Computed values

NbWSe4 [P-3m1] by GFN1-xTB (tight binding) (remark: without LO-TO splitting) => top zone-centre optical mode 303 cm^-1
tetragonal VPdGe [P4/nmm] by PET-MAD-S 1.6 (machine-learned potential) (remark: without LO-TO splitting) => top zone-centre optical mode 302 cm^-1
ScGe2TaO6 [Fm-3m] by MACE-MPA-0 (machine-learned potential) (remark: without LO-TO splitting) => top zone-centre optical mode 864 cm^-1
orthorhombic Ga2AlP3 [Imm2] by GFN1-xTB (tight binding) (remark: without LO-TO splitting) => top zone-centre optical mode 380 cm^-1
L10 iron platinum, +0.5% biaxial strain in the (001) plane by MEAM (force field) (remark: without LO-TO splitting) => top zone-centre optical mode 223 cm^-1
L12 MgAg3 [Pm-3m], +1.5% biaxial strain in the (001) plane by optB88-vdW (remark: without LO-TO splitting) => top zone-centre optical mode 226 cm^-1
Pb2HfTiO6 [P4mm] by SevenNet-l3i5 (machine-learned potential) (remark: without LO-TO splitting) => top zone-centre optical mode 763 cm^-1
cubic indium monoarsenide [F-43m] by PBE (remark: without LO-TO splitting) => top zone-centre optical mode 200 cm^-1 [experiment: highest zone-centre phonon = 216.3 cm⁻¹ (Raman line scan)]
CuAu-ordered Ga0.5Al0.5N [P-4m2] by PBE (remark: without LO-TO splitting) => top zone-centre optical mode 671 cm^-1
hcp cobalt metal, at 10 GPa by PET-OMat-S (machine-learned potential) (remark: without LO-TO splitting) => top zone-centre optical mode 353 cm^-1
marcasite-type iron diselenide, +3% uniaxial strain along [001] by PBEsol (remark: doubtful; without LO-TO splitting) => top zone-centre optical mode 319 cm^-1
Ba3SiSe [Pm-3m] by PBE (remark: without LO-TO splitting) => top zone-centre optical mode 184 cm^-1
trigonal In2B2N3P [P3m1] by PET-OMat-S (machine-learned potential) (remark: without LO-TO splitting) => top zone-centre optical mode 1201 cm^-1
rock salt zirconium monosulfide by PBEsol (remark: without LO-TO splitting) => top zone-centre optical mode 263 cm^-1
rhombohedral TiWN2 [R-3m] by PBE (remark: without LO-TO splitting) => top zone-centre optical mode 559 cm^-1
WS2, sheet by Stillinger-Weber (force field) (remark: without LO-TO splitting) => top zone-centre optical mode 486 cm^-1
trigonal MnNiPI [P3m1] by PET-OMat-S (machine-learned potential) (remark: without LO-TO splitting) => top zone-centre optical mode 285 cm^-1
Fe2Ni [Fm-3m] by PBEsol (remark: without LO-TO splitting) => top zone-centre optical mode 274 cm^-1
orthorhombic Hf2Au3Al3 [Amm2] by SevenNet-0 (machine-learned potential) (remark: without LO-TO splitting) => top zone-centre optical mode 281 cm^-1
wurtzite SiGe [P63mc], -4.5% uniaxial strain along [11-20] by PBE (remark: without LO-TO splitting) => top zone-centre optical mode 408 cm^-1 [experiment: Si0.5Ge0.5 (diamond-type random alloy, Fd-3m): highest zone-centre phonon = 490 cm⁻¹ (film, 300 K, Raman scattering)]
cubic Fe4As [P-43m] by PET-OMat-S (machine-learned potential) (remark: without LO-TO splitting) => top zone-centre optical mode 365 cm^-1
trigonal BeZnSeTe [P3m1], +1.5% biaxial strain in the (0001) plane by PBE (remark: without LO-TO splitting) => top zone-centre optical mode 486 cm^-1
monoclinic ordered In0.6Ga0.4As0.4Sb0.6 [Cm] by SevenNet-l3i5 (machine-learned potential) (remark: without LO-TO splitting) => top zone-centre optical mode 207 cm^-1
tetragonal Ge3HfTi2O9 [P4/mmm] by MACE-MPA-0 (machine-learned potential) (remark: without LO-TO splitting) => top zone-centre optical mode 794 cm^-1